First-principles data

Crystal & Space group & System & Theory & Remark & Result & experimental value \\
\hline
matlockite PbFCl & - & - & vdW-DF2 & - & volume per atom 22.5 Å3/atom & volume = 20.32 Å³/atom (diffraction) \\
HfGeO4 & I41/a & - & LAK & doubtful & hole effective mass (harmonic mean over directions) 1.527 m_e & - \\
SnSi4Ge5 & Imm2 & +1.5% shear deformation between [001] and [100] & DFT-PBE & doubtful: the gap is so narrow that the bands may be inverted & hole effective mass (harmonic mean over directions) 0.097 m_e & - \\
CsGeBrI2 & P4/mmm & - & DFT-PBEsol & without LO-TO splitting & highest optical phonon frequency at Γ 66 cm⁻¹ & - \\
Co6WTa & P4/mmm & - & LAK & doubtful & net spin moment 0.34 μ_B/atom & - \\
NbTaC2 & P-3m1 & - & DFT-PBE & - & resistivity–mean free path product in the basal plane 13.57 10⁻¹⁶ Ω m²; ρλ along the c-axis 8.266 10⁻¹⁶ Ω m² & - \\
Y2Se2HI & Pmm2 & +3% isotropic strain within the (010) plane & GW (G0W0 from LDA) & - & theoretical E_gap 0.85 eV & - \\
GaIn3PSb3 & Amm2 & in the In3GaAsSb3 lattice & DFT-r2SCAN & - & mean distance to the closest neighbouring atom 2.639 angstrom; mean bond length between the P site and its 4 nearest neighbours 2.629 angstrom & - \\
Zn5AgNi4 & P4/mmm & +0.75% [110] uniaxial strain & DFT-PBE & - & electronic density of states near the Fermi level (within about 0.2 eV) 0.355 states/eV per atom; strain energy per atom 0.205 meV atom⁻¹; σ_uniaxial (tensile > 0) 0.699 GPa & - \\
SnVSe4 & P-3m1 & - & DFT (LDA) & - & electronic density of states near the Fermi level (within about 0.2 eV) 0.454 states/eV per atom; spin polarisation of the electronic states near the Fermi level 63.24 %; maximum atom-resolved spin moment 1.167 Bohr magnetons & - \\
zinc-blende HgSe & F-43m & +4.5% biaxial strain in the (001) plane & DFT-r2SCAN & - & strain energy per atom 12.01 meV atom⁻¹; average in-plane normal stress (+ tensile, − compressive) 1.428 GPa & - \\
ZrHf2SiO8 & I-4m2 & +0.75% isotropic strain within the (001) plane & rev-vdW-DF2 & - & theoretical Eg^dir 4.263 eV & - \\
gallium nitride & P6_3/mmc & - & rev-vdW-DF2 & doubtful & c-axis length 7.120 angstrom & - \\
Hf2ZrTi3H6 & Pm & +2.4% uniaxial strain along [001] & LDA (VWN) & - & electronic density of states near the Fermi level (within about 0.4 eV) 0.629 states/eV per atom & - \\
CdSiMoO6 & P312 & +3.6% [1-100] uniaxial strain & DFT-PBEsol & - & lowest optical-branch frequency at the BZ center (negative for an imaginary mode) -32.49 cm⁻¹; one-third of the trace of the high-frequency dielectric tensor 5.492; n∞ (orientational average) 2.344 & - \\
TiSiO4 & C2 & +1% biaxial strain in the (100) plane & DFT-PBE & - & me* 2.20 m_e & - \\
ZrSnO3 & Pm-3m & Pmmm initial structure & DFT-PBE & - & theoretical E_gap 1.77 eV & - \\
Hf2SiGe & Pmmm & - & DFT-PBEsol & - & volume per atom 17.7 Å3/atom & - \\
wurtzite gallium phosphide & P6_3mc & -1.5% (0001) biaxial strain, out-of-plane dimension fixed & DFT-PBE & - & mean distance to the closest neighbouring atom 2.356 angstrom; distance from gallium to the closest atom in its first coordination shell 2.356 angstrom; distance from Ga to its farthest first-shell neighbor 2.379 angstrom & - \\
GeSiN2O & Cm & +1.5% [100] uniaxial strain, lateral dimensions fixed & DFT-PBEsol & - & me* 0.45 m_e & - \\
TcOsO6 & P4/mmm & +1.5% [001] uniaxial strain & DFT-r2SCAN & - & electronic density of states near the Fermi level (within about 0.2 eV) 0.291 states/eV per atom & - \\
tetragonal magnesium fluoride & - & -4.5% [100] uniaxial strain, lateral dimensions fixed & DFT-PBEsol & - & lowest optical-branch frequency at the BZ center (negative for an imaginary mode) 73.21 cm⁻¹; one-third of the trace of the high-frequency dielectric tensor 2.011 & unstrained MgF2 (rutile, P42/mnm): electronic permittivity = 1.91 \\
PbSiGe2 & P-4m2 & +2.4% uniaxial strain along [100] & DFT-PBEsol & - & c-axis length 5.956 angstrom; crystal density 6.051 g/cm3; mean distance to the closest neighbouring atom 2.515 angstrom; distance from silicon to the closest atom in its first coordination shell 2.451 angstrom; distance from Si to its farthest first-shell neighbor 2.473 angstrom; ⟨ε⊥⟩ -0.605 % & - \\
Ge3As4 & P31c & - & MACE-MPA-0 (machine-learned potential) & - & GH 14.54 GPa; VRH-averaged elastic modulus E 38.84 GPa; elastic stiffness constant C11 58.66 GPa; elastic stiffness constant C12 31.61 GPa; elastic stiffness constant C13 23.84 GPa; elastic stiffness constant C33 80.08 GPa & - \\
rock-salt ScAs & Fm-3m & -1% biaxial strain in the (001) plane & PET-OMat-S (machine-learned potential) & - & strain energy per atom 2.754 meV atom⁻¹; average in-plane normal stress (+ tensile, − compressive) -2.184 GPa & - \\
Ga3PAs2 & P3m1 & +3.38% shear deformation between [1-100] and [0001] & DFT-PBEsol & - & strain energy per atom 3.273 meV atom⁻¹; tangential stress 1.439 GPa & - \\
SnGeSe2 & R-3m & +0.5% isotropic strain within the (0001) plane & DFT-r2SCAN & - & strain energy per atom 0.356 meV atom⁻¹; average in-plane normal stress (+ tensile, − compressive) 0.461 GPa & - \\
VTiO3 & R3c & in the TiAlO3 lattice & DFT (LDA) & - & electronic density of states near the Fermi level (within about 0.2 eV) 0.495 states/eV per atom; spin polarisation of the electronic states near the Fermi level 58.05 %; maximum atom-resolved spin moment 0.771 Bohr magnetons & - \\
CaSrO2 & R-3m & at 4 GPa & DFT-PBEsol & - & GH 77.49 GPa; VRH-averaged elastic modulus E 192.7 GPa; elastic stiffness constant C11 220.1 GPa; elastic stiffness constant C12 72.22 GPa; elastic stiffness constant C13 80.65 GPa & - \\
ZrHf3Se8 & - & 2D sheet, biaxial strain ε∥ = +0.75% & DFT-r2SCAN & - & CBM depth below vacuum 4.98 eV & - \\
W2CaSrS6 & P4/mmm & - & DFT-PBE & - & volume per atom 21.5 Å3/atom & - \\
sodium peroxide & Pm-3m & - & AM05 & - & theoretical E_gap 0.00 eV & - \\